r²SCAN run on scheelite-type NaO4I [I41/a] (remark: doubtful: it includes the strain energy of another functional's geometry) finished: formation energy = -0.8 eV per atom; vs lab value: formation enthalpy = -429.3 kJ/mol (298.15 K)
PBEsol run on In2Al2As2SbP [P1], P1 order with 67% unlike pairs (remark: doubtful: it includes the strain energy of another functional's geometry) finished: energy relative to the Pm order = -6.645 meV/atom
PET-MAD-S 1.6 (machine-learned potential) run on Cd2CaSb2 [P-3m1] finished: elastic constant C44 = 16.84 GPa, Poisson's ratio (Hill average) = 0.284, longitudinal speed of sound in a polycrystal = 3.474 km/s, transverse speed of sound in a polycrystal = 1.909 km/s, elastic Debye temperature = 206.4 K
MACE-MPA-0+D3(BJ) (machine-learned potential) run on AlB5N6 [R32], biaxial ε∥ = +1%, (0001) plane finished: energy relative to the unstrained cell = 5.145 meV/atom, mean in-plane stress, positive in tension = 8.657 GPa
PBEsol run on SnPb2SSe2 [Immm] finished: lowest optical phonon at the zone centre (negative if imaginary) = -87.99 cm⁻¹
HSE06 run on ordered GaP0.5As0.5 [P3m1] finished: calculated smallest direct gap = 1.884 eV; vs lab value: GaP0.5As0.5 (alloy, F-43m): smallest direct gap = 2.04 eV (polycrystal, 1e+17 carriers per cm³, 300 K, electroreflectance)
r²SCAN run on Al3B5Sb8 [P3m1] (remark: doubtful: it includes the strain energy of another functional's geometry) finished: formation energy = 0.4 eV per atom
PBEsol run on AlBN2 [P3m1], biaxial ε∥ = -1.6%, (0001) plane finished: strain normal to the (0001) plane = 0.562 %
PBEsol run on B1 lead monoselenide, -0.8% [110] uniaxial strain finished: volume = 28 Å³ per atom; vs lab value: unstrained PbSe (Fm-3m): volume = 28.71 Å³/atom (diffraction)
PET-OMat-S (machine-learned potential) run on Co2MoTi [Cmmm] finished: bulk modulus = 203 GPa
PBEsol run on Al3Cu2Ni [Fmm2] finished: volume = 14 Å³ per atom
BLYP run on TaMoN2 [P-6m2], at 4 GPa finished: density of states within about 0.2 eV of the Fermi level = 0.443 states/eV per atom
PW91 run on K10N3Cl [P-6m2] finished: density of states within about 0.4 eV of the Fermi level = 0.432 states/eV per atom
PBE run on manganese ditelluride (MnTe2) [Pa-3], biaxial ε∥ = +1.5%, (110) plane finished: magnetic moment = 1.1 μB per atom
LDA run on CdPbSe2 [P4mm], at 1 GPa finished: density of states within about 0.2 eV of the Fermi level = 0.180 states/eV per atom, mean Fermi velocity = 5.595 10⁵ m/s
LDA run on NiPtIrFe [P2/m] (remark: not the ground state) finished: magnetic moment = 0.9 μB per atom
rev-vdW-DF2 run on alpha-GeSe [Pnma] finished: density = 5.332 g/cm³, mean distance to the nearest neighbour = 2.569 Å, lattice constant a = 11.05 Å; vs lab value: density = 5.52 g/cm³ (orthorhombic), a = 4.44, b = 3.86, c = 10.81 Å (orthorhombic layered, on the paper's own axes)
BLYP run on CrNbWN3 [R32] finished: density of states within about 0.4 eV of the Fermi level = 0.448 states/eV per atom, spin polarisation near the Fermi level = 49.68 %, largest spin moment on one atom = 1.620 μB
GLLB-SC run on BaSrHf2O6 [P4/mmm], +4.5% shear strain between [110] and [001] (remark: doubtful: the result may have an error that comes from the set-up or the analysis) finished: electron effective mass = 0.55 electron masses
PBE+D3(BJ) run on Al2B4N5Sb [Amm2] (remark: doubtful) finished: hole mass (harmonic mean over directions) = 0.396 m_e
r²SCAN run on BiSnSbSe4, 2D sheet (remark: doubtful) finished: ionization energy = 5.7 eV
rev-vdW-DF2+U run on caesium copper trichloride (CsCuCl3) [P63/mmc] finished: density of states within about 0.2 eV of the Fermi level = 0.689 states/eV per atom, spin polarisation near the Fermi level = -99.83 %, largest spin moment on one atom = 0.477 μB; vs lab value: CsCuCl3 (hexagonal, P6122): ordered moment = 0.58 μB (for Cu, 4.2 K)
HSE06@PBE run on moly disulfide (MoS2) [R3m], in the MoSe2 lattice finished: calculated band gap = 1.0 eV
PET-OMat-S+D3(BJ) (machine-learned potential) run on ZnCd2Te3 [I-4m2] finished: elastic constant C44 = 20.35 GPa, Poisson's ratio (Hill average) = 0.346, longitudinal speed of sound in a polycrystal = 3.270 km/s, transverse speed of sound in a polycrystal = 1.587 km/s, elastic Debye temperature = 166.5 K